DFT results

CsCl-type indium monoselenide in Pm-3m, #221 | PET-MAD-S 1.6 (machine-learned potential) | formation energy from the elements: -0.21 eV atom⁻¹; vs measured: InSe (R3m): formation enthalpy = -118 kJ/mol (powder, 298 K, standard enthalpy from Barin's thermochemical tables)
LiAlSe2 in I4/mcm | HSE06 (remark: doubtful: it includes the strain energy of another functional's geometry) | formation energy from the elements: -1.09 eV atom⁻¹
Ag1 Cl6 Rb2 Rh1 in Fm-3m, #225 | PBEsol | formation energy from the elements: -1.21 eV atom⁻¹
Bi2 Ge1 Hg1 in I-42d, #122 | HSE06 (remark: doubtful: it includes the strain energy of another functional's geometry) | formation energy from the elements: 0.17 eV atom⁻¹
Cd2 Mg1 O5 Zn2 in C222, #21 | r2SCAN | formation energy from the elements: -1.69 eV atom⁻¹
La4 P1 Te3 in I4/mmm, #139 | r2SCAN | formation energy from the elements: -1.83 eV atom⁻¹
K2CN2 in C2/m | MACE-MPA-0 (machine-learned potential) | formation energy from the elements: -0.56 eV atom⁻¹
Fe3 O5 Sr2 in Cmmm, #65 | r2SCAN | formation energy from the elements: -2.03 eV atom⁻¹
Al2 Co1 Cu1 Ru2 Ti2 in I-4, #82 | HSE06 (remark: doubtful: it includes the strain energy of another functional's geometry) | formation energy from the elements: -0.69 eV atom⁻¹
Au3Cd2AsO6 in C2/m | PBEsol | formation energy from the elements: -0.73 eV atom⁻¹
As3 B4 In1 N2 in R3m, #160 | LDA (remark: doubtful: it includes the strain energy of another functional's geometry) | formation energy from the elements: -0.08 eV atom⁻¹
Li2Sn3GeTe6 in C2/m | r2SCAN | formation energy from the elements: -0.42 eV atom⁻¹
Ni3 Pt2 Sn4 in P3m1, #156 | r²SCAN-L | formation energy from the elements: -0.33 eV atom⁻¹
InGaNSb in Pmmm | HSE06 (remark: doubtful: it includes the strain energy of another functional's geometry) | formation energy from the elements: 1.08 eV atom⁻¹
Cd3Hg2Se5 in Imm2 | BEEF-vdW | formation energy from the elements: -0.40 eV atom⁻¹
Ge5 Se2 Sn3 Te6 in Cm, #8 | PET-OMat-S (machine-learned potential) | formation energy from the elements: -0.20 eV atom⁻¹
CoRuSb2 in P21/m | PET-OMat-S (machine-learned potential) | formation energy from the elements: -0.11 eV atom⁻¹
Al6 Ta1 in C2/m, #12 | PET-OMAD-S (machine-learned potential) | formation energy from the elements: -0.09 eV atom⁻¹
C4 O2 Te4 in P2₁/c, #14 | r²SCAN+D3(BJ) | formation energy from the elements: 0.20 eV atom⁻¹
NbV4Rh5 in P4/mmm | r2SCAN | formation energy from the elements: -0.41 eV atom⁻¹
Ag1 Co3 Ni2 Ta2 in Cmmm, #65 | mBEEF (remark: doubtful: it includes the strain energy of another functional's geometry) | formation energy from the elements: -0.05 eV atom⁻¹
Ge2 Pd3 Pt1 Si2 in P4mm, #99 | LDA (remark: doubtful: it includes the strain energy of another functional's geometry) | formation energy from the elements: -0.53 eV atom⁻¹
Co4 Mo1 Ti3 in R-3m, #166 | MACE-MPA-0 (machine-learned potential) | formation energy from the elements: -0.23 eV atom⁻¹
N2 Se1 Sn4 Te1 in P-6m2, #187 | PBEsol | formation energy from the elements: 0.21 eV atom⁻¹
Ni3 V1 Zr2 in R-3m, #166 | PBEsol | formation energy from the elements: -0.35 eV atom⁻¹
BaPbNCl in Pmm2 | LDA (remark: doubtful: it includes the strain energy of another functional's geometry) | formation energy from the elements: -0.72 eV atom⁻¹
CuMoSe4 in P-1, P-1 order with 67% unlike pairs | r2SCAN | formation energy from the elements: -0.21 eV atom⁻¹
C₁₂H₈N₂O₄ in P-1, #2 | HSE06+D3(BJ) | formation energy from the elements: -0.32 eV atom⁻¹
Co5 Rh1 in P-62m, #189 | r²SCAN+rVV10 | formation energy from the elements: 0.00 eV atom⁻¹
Au4 Ba3 La1 in P4/mmm, #123 | PET-OMat-S (machine-learned potential) | formation energy from the elements: -0.72 eV atom⁻¹
Au1 Cu2 Sn3 in P6₃/mmc, #194 | MS1 (remark: doubtful: it includes the strain energy of another functional's geometry) | formation energy from the elements: -0.17 eV atom⁻¹
Nb2 Pd1 Te4 in C2/m, #12 | LDA | formation energy from the elements: -0.41 eV atom⁻¹